{"compound": "Cs2Ag2ZrSe4", "space_group": "No. 21", "method": "r2SCAN+rVV10", "valence-band separation Ev1 − Ev2 [eV]": 0.09}
{"compound": "C13H16ClN3O2S", "space_group": "No. 2", "method": "r2SCAN+rVV10", "number of electrons in occupied 2p states per C atom": 2.7, "C 2p-band center vs. VBM (occupied states) [eV]": -5.27, "number of electrons in occupied 1s states per H atom": 0.6, "H 1s-band center vs. VBM (occupied states) [eV]": -6.08, "number of electrons in occupied 2p states per O atom": 4.9, "O 2p-band center vs. VBM (occupied states) [eV]": -3.84}
{"compound": "Mg5Pt2Bi2", "space_group": "No. 64", "method": "r²SCAN", "CIELAB lightness L*": 86, "CIELAB a*": -3, "b* value": -2, "CIELAB chroma C*": 4}
{"compound": "Ba2CaPo3", "space_group": "P-3m1", "method": "r2SCAN+rVV10 shifted to the HSE06 gap", "RI at 589 nm (polarization ⊥ c)": 2.92, "real part of the refractive index for E ∥ c at 589 nm": 2.97}
{"compound": "Li3BaCrN3", "space_group": "No. 148", "method": "r²SCAN", "number of electrons in occupied 5p states per Ba atom": 5.9, "Ba 5p-band center vs. VBM (occupied states) [eV]": -13.72, "number of electrons in occupied 3d states per Cr atom": 4.5, "Cr 3d-band center vs. VBM (occupied states) [eV]": -3.89, "number of electrons in occupied 2p states per N atom": 4.4, "N 2p-band center vs. VBM (occupied states) [eV]": -3.76}
{"compound": "SrZn12", "space_group": "No. 139", "method": "r²SCAN", "number of electrons in occupied 3d states per Zn atom": 10, "occupied Zn 3d band centre relative to EF [eV]": -7.69}
{"compound": "Ca4Ru2O9", "space_group": "No. 14", "method": "HSE06", "calculated minimum direct energy gap [eV]": 2.59}
{"compound": "MnSiON", "space_group": "Pca21", "method": "r²SCAN", "EFG Vzz (O) [×10²¹ V/m²]": 7.57, "EFG asymmetry parameter η at the O site": 0.89, "O quadrupolar coupling constant CQ (absolute value) [MHz]": 4.69, "highest ν_NQR(O) [MHz]": 1.26, "EFG Vzz (N) [×10²¹ V/m²]": -2.50, "EFG asymmetry parameter η at the N site": 0.42}
{"compound": "Ra2PtH4", "space_group": "No. 139", "method": "HSE06", "calculated VBM–CBM gap [eV]": 2.51}
{"compound": "portlandite (Ca(OH)2)", "method": "r2SCAN+rVV10", "linear pressure coefficient of Eg [meV/GPa]": 106, "calculated volume deformation potential of the band gap aV [eV]": -4.19, "calculated logarithmic volume derivative of the minimum direct bandgap [eV]": -4.19, "bulk modulus (K) [GPa]": 39.6, "measured": "bulk modulus = 32.2 GPa (single crystal, Brillouin scattering)"}
{"compound": "Sc6Ru5Si", "space_group": "No. 65", "method": "r²SCAN", "g(EF) [per eV per atom]": 0.49}
{"compound": "CuAuO2", "space_group": "No. 166", "method": "r²SCAN", "largest magnetic moment from the spin density integrated over an atomic sphere [μ_B]": 0.89}
{"compound": "Cu6Zn2Sn", "space_group": "C2/m", "method": "r²SCAN", "imaginary part of the dielectric constant due to interband transitions at 3 eV": 8.8, "imaginary part of the dielectric constant due to interband transitions at 5 eV": 7.0}
{"compound": "Ca2Pd4Sb3", "space_group": "Cmce", "method": "r²SCAN", "bare plasma frequency ωpl [eV]": 3.36, "√⟨v_F²⟩ [×10⁵ m/s]": 5.29, "bulk resistivity × electron mean free path [×10⁻¹⁶ Ω m²]": 25.4, "smallest principal plasma frequency [eV]": 3.12, "maximum plasma energy ħω_p [eV]": 3.66, "ρ0λ along the best axis [×10⁻¹⁶ Ω m²]": 22.3}
{"compound": "CsLi2LaI6", "space_group": "R-3", "method": "r2SCAN+rVV10", "ΔHf [eV atom⁻¹]": -1.57}
{"compound": "SrPdZn", "space_group": "No. 62", "method": "r²SCAN", "CIELAB lightness L*": 83, "CIELAB a*": -4, "b* value": 8, "CIELAB chroma C*": 10}
{"compound": "Rb2K3OsO6", "space_group": "No. 12", "method": "r2SCAN shifted to the HSE06 gap", "n(0)": 2.16, "ε∞": 4.68, "refractive index at a wavelength of 589 nm": 1.90, "birefringence Δn at long wavelengths": 0.308, "optical birefringence at 589 nm": 0.669, "photon energy at which the direct absorption coefficient reaches 1 μm⁻¹ [eV]": 1.48}
{"compound": "CsRbAl2F8", "space_group": "R-3", "method": "r²SCAN", "number of electrons in occupied 2p states per F atom": 5.7, "F 2p-band center vs. VBM (occupied states) [eV]": -1.07}
{"compound": "FrMn4O8", "space_group": "C2/m", "method": "r2SCAN+U", "total spin magnetic moment with spin-orbit coupling [μB per formula unit]": 1.00}
{"compound": "V2SnC", "space_group": "No. 166", "method": "r²SCAN", "g(EF) [per eV per atom]": 0.61}
{"compound": "Cs2Li2SiO4", "space_group": "No. 2", "method": "r²SCAN", "second-order elastic constant C11 [GPa]": 102, "second-order elastic constant C12 [GPa]": 25.8, "second-order elastic constant C13 [GPa]": 34.8, "second-order elastic constant C22 [GPa]": 96.8, "second-order elastic constant C23 [GPa]": 29.4, "second-order elastic constant C33 [GPa]": 46.8}
{"compound": "ZrNbAs", "space_group": "I4/mmm", "method": "r²SCAN", "ΔHf [eV atom⁻¹]": -0.95}
{"compound": "Pt2Al", "space_group": "No. 62", "method": "r²SCAN", "resistivity × MFP, worst axis [×10⁻¹⁶ Ω m²]": 24.2}
{"compound": "Ir3Si4", "space_group": "Pnma", "method": "r²SCAN", "number of electrons in occupied 5d states per Ir atom": 8.1, "occupied Ir 5d band centre relative to EF [eV]": -4.08, "number of electrons in occupied 3p states per Si atom": 2.7, "occupied Si 3p band centre relative to EF [eV]": -5.25}
{"compound": "Na3(CO3)2", "space_group": "No. 58", "method": "HSE06", "maximum absolute site-projected moment within O spheres [μ_B]": 0.11}
{"compound": "Cs2ZnSiO4", "space_group": "No. 36", "method": "r²SCAN", "average Bader volume of Cs [Å3]": 33.3, "average Bader volume of Zn [Å3]": 10.9, "average Bader volume of Si [Å3]": 2.9, "average Bader volume of O [Å3]": 16.9}
{"compound": "KLiCuI3", "space_group": "No. 11", "method": "r2SCAN+rVV10", "E_hull [meV per atom]": 21, "cohesive energy per atom [eV atom⁻¹]": 2.90, "calculated density [g/cm3]": 4.27, "formation energy per atom including spin-orbit coupling [eV atom⁻¹]": -1.049}
{"compound": "Y4Ru3Au", "space_group": "No. 123", "method": "r²SCAN", "Fermi-level density of states g(EF) in the presence of SOC [per eV per atom]": 0.47}
{"compound": "Ni2CuIn", "space_group": "No. 59", "method": "r²SCAN", "Ni 3d partial density of states at the Fermi level per eV per Ni atom": 0.55, "Cu 3d partial density of states at the Fermi level per eV per Cu atom": 0.12, "In 5s partial density of states at the Fermi level per eV per In atom": 0.053, "In 5p partial density of states at the Fermi level per eV per In atom": 0.30}
{"compound": "CsScH2As2O8", "space_group": "No. 14", "method": "r²SCAN", "calculated minimum direct energy gap [eV]": 4.79}
{"compound": "C12H12Br2CdN2", "space_group": "No. 15", "method": "r2SCAN+rVV10", "number of electrons in occupied 2p states per C atom": 2.8, "C 2p-band center vs. VBM (occupied states) [eV]": -4.71, "number of electrons in occupied 4p states per Br atom": 5.7, "Br 4p-band center vs. VBM (occupied states) [eV]": -0.81}
{"compound": "Mg3Rh2Pd", "space_group": "No. 123", "method": "r²SCAN", "spectral width of the hyperbolic regime [eV]": 0.00, "average interband dielectric loss factor ε″ over the 800–2500 nm band": 27}